- LaYLu2O6 [Pm], -1% uniaxial strain along [100]: DFT (PBE) V/N 14 Å3/atom
- MgLa4OS6 [P6_3mc, #186], +1% [0001] uniaxial strain: DFT (PBE) unit-cell parameter a 9.528 Å, lattice constant c 6.910 Å, volumetric mass density 4.819 g cm⁻³, avg. NN distance r_NN 2.563 Å, minimum first-shell distance around S 2.573 Å, d_max from S to its first coordination shell 3.013 Å
- TlGaInSb3 [Imm2, #44]: r2SCAN meta-GGA theoretical E_g 0.0 eV
- ZrHf2CN2 [P3m1, #156]: DFT (PBEsol) (remark: doubtful: it includes the strain energy of another functional's geometry) formation energy per atom -1.8 eV/atom
- AlGa2Sb3 [P3m1, #156], ε_biax = +2% in the (10-10) plane: DFT (PBEsol) V/N 30 Å3/atom
- h-boron nitride, -0.8% [1-100] uniaxial strain: rVV10 V/N 9 Å3/atom [experiment: unstrained BN (P63/mmc): volume = 9.04 Å³/atom (diffraction)]
- PZT 50/50 [Pmm2, #25], biaxially strained by +2% in the (010) plane, cell otherwise fixed: DFT-LDA E_strain 8.654 meV per atom, mean in-plane stress σ_∥ (positive = tensile) 4.951 GPa
- GeSiN2O [P21], +1.5% biaxial strain in the (100) plane: DFT (PBEsol) (remark: doubtful) hole effective mass (harmonic mean over directions) 6.293 m0
- cubic hafnia [Fm-3m, #225]: PBE0@PBE theoretical E_g 6.4 eV [experiment: HfO2 (P21/c): band gap = 5.9 eV]
- Mo2WC3 [P-6m2, #187]: SevenNet-l3i5 (machine-learned potential) K_0 382 GPa
- Mn2TeO6 [P42/mnm], -1% uniaxial strain along [110]: DFT (PBEsol) V/N 10 Å3/atom
- scandia [R3m, #160], 4 GPa: LAK (remark: doubtful: it includes the strain energy of another functional's geometry) enthalpy difference with respect to the R-3c structure 125.9 meV per atom
- gallium(III) nitride [P6_3/mmc, #194]: DFT-LDA theoretical smallest direct gap 1.789 eV [experiment: GaN (2H, P63mc): band gap = 3.4 eV]
- sellaite (magnesium fluoride), constrained to the CoF2 lattice: DFT (PBEsol) arithmetic mean of the Voigt and Reuss shear moduli 48.54 GPa, isotropic Young's modulus in the Voigt–Reuss–Hill (VRH) scheme 122.5 GPa, C11 121.0 GPa, C12 76.34 GPa, C13 52.43 GPa [experiment: unstrained MgF2 (P42/mnm): shear modulus = 53.9 GPa, Young's modulus = 139 GPa, C13 = 62 GPa (single crystal); unstrained MgF2 (sellaite, P42/mnm): C11 = 140.2 GPa (single crystal); unstrained MgF2 (tetragonal, P42/mnm): C12 = 87 GPa (single crystal, 298 K)]
- TiGeSiO6 [P2, #3]: PBEsol+U theoretical smallest direct gap 4.387 eV
- AlCuNi [P3m1, #156], ε_biax = +2.4% in the (10-10) plane: DFT (PBEsol) Fermi-level density of states 0.516 states/eV per atom, average band velocity magnitude at E_F 5.124 10⁵ m/s, E_strain 10.04 meV per atom, mean in-plane stress σ_∥ (positive = tensile) 5.380 GPa